First-principles data

Calculations on Sr2Ti2Bi2OF2 (space group I4/mmm) with PBEsol yield a volume per atom of 20 Å3/atom.

With rev-vdW-DF2, we obtain for Pb2HgO2Cl2 (space group C2/m) ((010) in-plane biaxial strain of +2.4%) a volume per atom of 23 Å3/atom.

With r2SCAN, we obtain for Pb2CdZnSe4 (space group Pm) (at 0.5 GPa) a volume per atom of 31 Å3/atom.

Calculations on Au4SnGeSb2 (space group P2/m) with r2SCAN yield a volume per atom of 22 Å3/atom.

Calculations on Pd2Ge (space group P4/nmm) with PET-MAD-S 1.6 (machine-learned potential) yield a volume per atom of 15 Å3/atom.

With PBEsol, we obtain for PtAgCuAl (space group Pmmm) (+0.8% biaxial strain in the (001) plane) a volume per atom of 14 Å3/atom.

When unstrained PdTe2 (P-3m1) is measured, the volume is 23.90 Å³/atom (113 K, diffraction). Calculations on PdTe2 (space group P-3m1) (-1.5% biaxial strain in the (10-10) plane) with r2SCAN yield a volume per atom of 25 Å3/atom.

Experiment gives PbBPO5 (P3221) a volume of 11.55 Å³/atom (diffraction). With LDA, we obtain for lead borophosphate (space group P3221) a volume per atom of 11 Å3/atom.

With PET-OMAD-S (machine-learned potential), we obtain for LaOs2Ga2C (space group P4/mmm) a volume per atom of 16 Å3/atom.

With PBEsol, we obtain for Ag2B2SSe3 (space group C2) (C2 order with 33% unlike pairs) a volume per atom of 18 Å3/atom.

With r2SCAN, we obtain for Ti3Co2Ni (space group C2/c) a volume per atom of 13 Å3/atom.

Calculations on CuZrP2 (space group P4/nmm) with r2SCAN+D3(BJ)-ATM yield a volume per atom of 15 Å3/atom.

Calculations on Sn6GeSi5 (space group P3m1) ((11-20) in-plane biaxial strain of -1.5%) with r2SCAN yield a volume per atom of 27 Å3/atom.

Calculations on TlHgBr3 (space group Pm-3m) with optB88-vdW yield a volume per atom of 34 Å3/atom.

With PBEsol, we obtain for ZrPd6Ga (space group Amm2) (+0.5% biaxial strain in the (001) plane) a volume per atom of 15 Å3/atom.

With GFN1-xTB (tight binding), we obtain for ordered Ge1.5Si1.5C (space group Pm) a volume per atom of 18 Å3/atom.

Experiment gives CaWO4 (I41/a) a volume of 13.04 Å³/atom (298 K, diffraction). With MACE-MPA-0 (machine-learned potential), we obtain for calcium tungstate (space group I41/a) a volume per atom of 14 Å3/atom.

When ZnS (P63mc) is measured, the volume is 19.81 Å³/atom (diffraction). With TM, we obtain for wurtzite zinc sulfide a volume per atom of 19 Å3/atom.

In the lab, ZrPtSi (Pnma) shows a volume of 16.17 Å³/atom (295 K, diffraction). With r2SCAN, we obtain for ZrPtSi (space group Pnma) a volume per atom of 16 Å3/atom.

Calculations on Ti3NbRu3Co (space group P4mm) with HSE06 yield a volume per atom of 14 Å3/atom.

With PET-MAD-S 1.6 (machine-learned potential), we obtain for FrLiHgTe2 (space group I-4m2) a volume per atom of 35 Å3/atom.

Calculations on Sr2Au2TiSe5 (space group C2/m) with SevenNet-l3i5 (machine-learned potential) yield a volume per atom of 25 Å3/atom.

With PBEsol, we obtain for Nb3Pt3Ge2Si (space group P-62m) a volume per atom of 15 Å3/atom.

As measured, RhSn2 (I4/mcm) has a volume of 19.37 Å³/atom (diffraction). Calculations on RhSn2 (space group Cmce) with HSE12 yield a volume per atom of 20 Å3/atom.